DFT results

| formula | symmetry | system | functional | remark | result | expt. |
|---|---|---|---|---|---|---|
| ZrRh₄Ga₃ | R3̄m, rhombohedral | - | LDA | - | density of states within about 0.2 eV of the Fermi level 0.581 states/eV per atom | - |
| Cu₂HgGeTe₄ | Aem2, orthorhombic | - | PET-MAD-S 1.6 (machine-learned potential) | - | formation energy -0.10 eV per atom | - |
| TiNb₄Mo | F4̄3m, cubic | - | AM05 | - | density of states within about 0.2 eV of the Fermi level 1.091 states/eV per atom | - |
| triclinic tetrathiafulvalene (C₆H₄S₄) | - | - | LDA | doubtful | mean electron effective mass 3.70 electron masses | - |
| h-boron nitride | - | -3.6% uniaxial strain along [1-100] | LDA (VWN) | - | theoretical smallest direct gap 3.454 eV | BN (hexagonal layered, P63/mmc): smallest direct gap = 6.36 eV (film, 300 K, photocurrent excitation spectroscopy) |
| Ta₃Pt₅ | Cmmm, orthorhombic | - | LDA (VWN) | - | density of states within about 0.2 eV of the Fermi level 0.689 states/eV per atom | - |
| PbSi₆CGe₆ | Cm, monoclinic | +0.5% biaxial strain in the (001) plane | r2SCAN | - | lattice constant a 16.88 Å; lattice constant b 3.863 Å; lattice constant c 9.520 Å; density 4.761 g/cm³; mean distance to the nearest neighbour 2.292 Å; shortest distance from Si to its first shell of neighbours 1.938 Å | - |
| MnCr4Al | F-43m | - | PBEsol | without LO-TO splitting | highest zone-center phonon frequency 405 cm⁻¹ | - |
| Nb₂CSe₂ | R3̄m, rhombohedral | started as C2/m | r²SCAN+D3(BJ) | - | density 6.842 g/cm³; mean distance to the nearest neighbour 2.391 Å; lattice constant a 3.321 Å; lattice constant c 27.11 Å; shortest distance from Nb to another atom 2.241 Å | - |
| HfTiRh₆ | P4/mmm, tetragonal | +1.2% biaxial strain in the (001) plane | r²SCAN+SOC | - | density of states within about 0.2 eV of the Fermi level 0.876 states/eV per atom | - |
| YTiCu6 | Pmm2 | - | r2SCAN | - | density 7.495 g/cm³; mean distance to the nearest neighbour 2.536 Å; lattice constant a 4.293 Å; lattice constant b 5.832 Å; lattice constant c 4.584 Å; mean distance from the Cu site to its 12 nearest neighbours 2.736 Å | - |
| BaYSe₂Cl | P4/mmm, tetragonal | - | HSE06 | - | elastic constant C33 115.7 GPa; elastic constant C44 13.48 GPa; Poisson's ratio (Hill average) 0.282; longitudinal speed of sound in a polycrystal 4.262 km/s; transverse speed of sound in a polycrystal 2.346 km/s; elastic Debye temperature 247.0 K | - |